Computed values

According to r²SCAN, TiSb2 [I4/mcm, no. 140] (+1.5% biaxial strain in the (001) plane) has a mean atomic volume of 22.1 A^3/atom. In the lab, unstrained TiSb2 (I4/mcm) shows a volume of 21.51 Å³/atom (293 K, diffraction). According to r²SCAN, hawleyite (CdS) has a mean atomic volume of 25.5 A^3/atom. Experiment gives it a volume of 24.81 Å³/atom (diffraction). At the r²SCAN level, TiNbGe [P3m1] shows a mean atomic volume of 17.5 A^3/atom. According to PET-MAD-S 1.6 (machine-learned potential), W3Ag [Pm-3m, no. 221] has a mean atomic volume of 15.7 A^3/atom. At the SCAN level, ordered Si0.5Ge0.5 [P-3m1, no. 164] shows a mean atomic volume of 21.3 A^3/atom. At the LAK level, AlB2-type NbB2 [P6/mmm, no. 191] shows a mean atomic volume of 9.4 A^3/atom. According to GFN1-xTB (tight binding), ZB GaAs (-1.5% biaxial strain in the (111) plane) has a mean atomic volume of 23.6 A^3/atom. Experiment gives unstrained GaAs (F-43m) a volume of 22.59 Å³/atom (diffraction). According to AM05, Ni2Ga3 [P-3m1, no. 164] has a mean atomic volume of 13.5 A^3/atom. In the lab, Ni2Ga3 (P-3m1) shows a volume of 13.89 Å³/atom (diffraction). According to SevenNet-l3i5 (machine-learned potential), GaBP2 [P3m1, no. 156] (+2% biaxial strain in the (0001) plane) has a mean atomic volume of 16.4 A^3/atom. According to MEAM (force field), Pd [Fm-3m, no. 225] has a mean atomic volume of 14.7 A^3/atom. In the lab, it shows a volume of 14.71 Å³/atom (diffraction). According to PET-OMAD-S (machine-learned potential), Ta3V [Fm-3m, no. 225] has a mean atomic volume of 16.6 A^3/atom. According to GGA-PBEsol, LiAlSi [F-43m] (at 5 GPa) has a mean atomic volume of 16.1 A^3/atom. Experimentally, LiAlSi (F-43m) at ambient pressure has a volume of 17.38 Å³/atom (diffraction). At the GGA-PBEsol level, NiAgAl [I4mm, no. 107] shows a mean atomic volume of 13.6 A^3/atom. According to MACE-MPA-0 (machine-learned potential), rocksalt ScSb [Fm-3m, no. 225] has a mean atomic volume of 25.6 A^3/atom. Measurements on it find a volume of 24.87 Å³/atom (diffraction). At the MEAM (force field) level, hcp Y [P63/mmc] shows a mean atomic volume of 33.2 A^3/atom. Measurements on Y (P63/mmc) find a volume of 33.79 Å³/atom (diffraction). At the r²SCAN level, ZnAl [Fd-3m] shows a mean atomic volume of 15.8 A^3/atom. At the RPBE level, Cu3Au-type PtCu3 (+2.4% uniaxial strain along [001]) shows a mean atomic volume of 13.5 A^3/atom. At the PW91 level, K2Te [Fm-3m, no. 225] shows a mean atomic volume of 45.8 A^3/atom. Experiment gives it a volume of 46.50 Å³/atom (diffraction). At the GGA-PBEsol level, wurtzite MgTe [P63mc] shows a mean atomic volume of 33.4 A^3/atom. Measurements on it find a volume of 32.42 Å³/atom (diffraction). At the DFT-LDA level, ordered Si0.5Sn0.5 [P-6m2, no. 187] shows a mean atomic volume of 25.8 A^3/atom. According to GGA-PBE, ZrTaC2 [P4/mmm] has a mean atomic volume of 11.9 A^3/atom. According to GGA-PBE, α-Li2O (+2% biaxial strain in the (001) plane) has a mean atomic volume of 8.9 A^3/atom. Experimentally, unstrained Li2O (Fm-3m) has a volume of 8.26 Å³/atom (diffraction). At the r²SCAN level, TiSi [Fm-3m, no. 225] shows a mean atomic volume of 16.5 A^3/atom. At the PET-MAD-S 1.6 (machine-learned potential) level, ordered Sc0.5In0.5N [P3m1, no. 156] (-3% biaxial strain in the (0001) plane) shows a mean atomic volume of 14.6 A^3/atom. At the GGA-PBEsol level, AlB2 [P6/mmm] shows a mean atomic volume of 8.5 A^3/atom. According to DFT-LDA, delafossite CuInO2 [R-3m, no. 166] (at 3 GPa) has a mean atomic volume of 13.0 A^3/atom. In the lab, CuInO2 (R-3m) at ambient pressure shows a volume of 13.60 Å³/atom (diffraction). At the MACE-MPA-0 (machine-learned potential) level, Ba2BiTaO6 [R-3] shows a mean atomic volume of 16.3 A^3/atom. According to r²SCAN, Li3Sb [Fm-3m] has a mean atomic volume of 17.5 A^3/atom. In experiments on it, the volume is 17.75 Å³/atom (diffraction). At the GGA-PBEsol level, TaTiC2 [P4/mmm] shows a mean atomic volume of 10.5 A^3/atom. At the PET-OMat-S (machine-learned potential) level, TiSiC2 [P-4m2, no. 115] (-2% biaxial strain in the (110) plane) shows a mean atomic volume of 11.8 A^3/atom. At the r²SCAN level, Ag [Fm-3m] shows a mean atomic volume of 17.3 A^3/atom. Measurements on it find a volume of 17.06 Å³/atom (diffraction). According to DFT-LDA, LaGa6 [Pm-3m, no. 221] has a mean atomic volume of 27.4 A^3/atom.